formula; space group; case; functional; remark; result; experimental value
IrPdCuGa; F-43m; -; PET-MAD-S 1.6 (machine-learned potential); -; formation energy -0.37 eV per atom; -
BaAs2Bi; C2/m; -; PBEsol; -; volume 30.0 Å³ per atom; -
ordered Al0.5In0.5SiS3; Cm; -; r2SCAN+D3(BJ); -; "lattice constant a 12.12 Å; lattice constant b 3.465 Å; lattice constant c 9.938 Å; density 3.106 g/cm³; mean distance to the nearest neighbour 2.214 Å; β of the conventional cell 91.50 °"; -
Li2TeI6; R-3; -; r2SCAN+D3(BJ); -; formation energy -0.96 eV per atom; -
ZrSnS4; I-4; -; evGW0@PBEsol; -; calculated smallest direct gap 3.119 eV; -
SrMgTiPt2; I-4m2; -; HSE06; -; lowest optical phonon at the zone centre (negative if imaginary) 98.51 cm⁻¹; -
FeIr2Rh; I-4m2; at 4 GPa; LDA; doubtful; volume 12.7 Å³ per atom; -
TiSi5C6; P3m1; -; r2SCAN; -; volume 10.8 Å³ per atom; -
V2Ga3; C2/m; cell parameters taken from V2Al3; r2SCAN; -; density of states within about 0.2 eV of the Fermi level 0.365 states/eV per atom; -
ordered Mg0.75Cd0.25Te; P-43m; -0.5% axial strain in the [111] direction; WC; -; "energy relative to the unstrained cell 0.120 meV/atom; uniaxial stress, positive in tension -0.221 GPa"; -
ordered Cd0.2Hg0.6Zn0.2S; R3m; P = 0.5 GPa; HSE06; -; volume 24.4 Å³ per atom; -
zircon-type YVO4; -; +0.5% axial strain in the [001] direction; PBEsol; without LO-TO splitting; highest zone-center phonon frequency 900 cm⁻¹; unstrained YVO4 (I41/amd): highest zone-centre phonon = 892 cm⁻¹ (Raman scattering)
Na2ThAs2; P-3m1; -; LC-ωPBE; -; bulk modulus 52 GPa; -
AgZnSbO4; I-4; -; MACE-MPA-0 (machine-learned potential); without LO-TO splitting; highest zone-center phonon frequency 693 cm⁻¹; -
Sr3FeCu2O6; C2/m; cell parameters taken from Ca3FeCu2O6; PBEsol; -; "density of states within about 0.4 eV of the Fermi level 0.197 states/eV per atom; spin polarisation near the Fermi level -36.54 %; largest spin moment on one atom 2.446 μB"; -
WN; P63/mmc; -; HISS; -; calculated band gap 0.00 eV; -
Li2Pb2Se3; C2/m; -; r2SCAN; -; calculated band gap 0.89 eV; -
Ba2LaSbO6; Fm-3m; cell parameters taken from Ba2YSbO6; DSH; -; calculated band gap 7.38 eV; -
SrCdS2O8; R-3; cell parameters taken from SrMgS2O8; RS-DDH; -; calculated smallest direct gap 8.782 eV; -
Cd6TiO8; Fm-3m; -; r2SCAN+D3(BJ); -; mean electron effective mass 0.23 electron masses; -
ZrCo2Al; I4/mmm; -; r2SCAN; -; "lattice constant a 4.275 Å; lattice constant c 6.040 Å; density 7.101 g/cm³; mean distance to the nearest neighbour 2.617 Å; mean distance from Al to its 8 nearest neighbours 2.617 Å"; -
Sc2TiN3; P-3m1; -; PBEsol; doubtful: two programs disagree under PBEsol; Drude plasma energy (along c) 3.245 eV; -
TiSi3C4; P-4m2; -; GFN1-xTB (tight binding); doubtful; mean electron effective mass 4.82 electron masses; -
InAlCl6; C2; -; r2SCAN+D3(BJ); -; volume 24.5 Å³ per atom; -